Simulation summary

TaVO₅ (tantalum vanadium oxide) [#6] by PW91 (remark: doubtful: it includes the strain energy of another functional's geometry) → ΔHf -2.66 eV atom⁻¹
AsGa₃InP₃ [#8] by LDA → ΔHf -0.33 eV atom⁻¹
LaYAl2O6 [R32] by SevenNet-0 (machine-learned potential) → ΔHf -3.32 eV atom⁻¹
RbNiF₃ (rubidium nickel fluoride) [#221] by LAK → ΔHf -2.86 eV atom⁻¹
BiSbSe₃, 2D sheet by PET-OMat-S (machine-learned potential) → ΔHf -0.33 eV atom⁻¹
KLiTa₂O₆ (potassium lithium tantalum oxide) [#155] by PBE → ΔHf -2.62 eV atom⁻¹
K3LiO2 [Pn-3m] by r2SCAN → ΔHf -1.15 eV atom⁻¹
intermetallic Rb₂CoBi₂ [#63] by PBE → ΔHf -0.07 eV atom⁻¹
intermetallic NiAuIn₂ [#10] by MACE-MPA-0 (machine-learned potential) → ΔHf -0.15 eV atom⁻¹
Mn₂Al₂PbSi (manganese aluminum lead silicide) [#99] by MS2 (remark: doubtful: it includes the strain energy of another functional's geometry) → ΔHf 0.03 eV atom⁻¹
6R-calcium disilicide [#166] by revPBE → ΔHf -0.36 eV atom⁻¹ [measured: formation enthalpy = -0.52181 eV/atom]
Sc₄C₃ (scandium carbide) [#166] by LDA → ΔHf -0.34 eV atom⁻¹
AlNZr₂ MAX phase by PBEsol → ΔHf -1.22 eV atom⁻¹
FeMo2 [P-3m1], P-3m1 order with 67% unlike pairs by r2SCAN+rVV10 (remark: doubtful: it includes the strain energy of another functional's geometry) → ΔHf 0.19 eV atom⁻¹
GaHO₂ [#58] by r2SCAN+rVV10 (remark: doubtful: it includes the strain energy of another functional's geometry) → ΔHf -1.79 eV atom⁻¹ [measured: GaHO2 (Pnma): formation enthalpy = -705.1 kJ/mol (powder, from solubility measurements and heat-capacity entropy)]
SrPtSb (strontium platinum antimonide) [#187] by r2SCAN → ΔHf -1.08 eV atom⁻¹
MgHg₂ZnS₄ (magnesium mercury zinc sulfide) [#156] by PBEsol → ΔHf -0.62 eV atom⁻¹
Sn₃N₄ (tin nitride) [#220] by PBEsol → ΔHf 0.13 eV atom⁻¹
Bi4PO4I [C2/m] by PBEsol → ΔHf -0.89 eV atom⁻¹
InWO₃ (indium tungsten oxide) [#221], initially R-3c by PW91 (remark: doubtful: it includes the strain energy of another functional's geometry) → ΔHf -1.59 eV atom⁻¹
ScGa₂AlO₆ (scandium gallium aluminum oxide) [#146] by MACE-MPA-0 (machine-learned potential) → ΔHf -2.68 eV atom⁻¹
F₈GeSnSr₂ [#99] by LDA (remark: doubtful: it includes the strain energy of another functional's geometry) → ΔHf -3.26 eV atom⁻¹
intermetallic PtSn₄ [#68] by PBEsol → ΔHf -0.33 eV atom⁻¹
Mo₄SSe₇ [#156] by PET-OMat-S (machine-learned potential) (remark: doubtful: it includes the strain energy of another functional's geometry) → ΔHf -0.68 eV atom⁻¹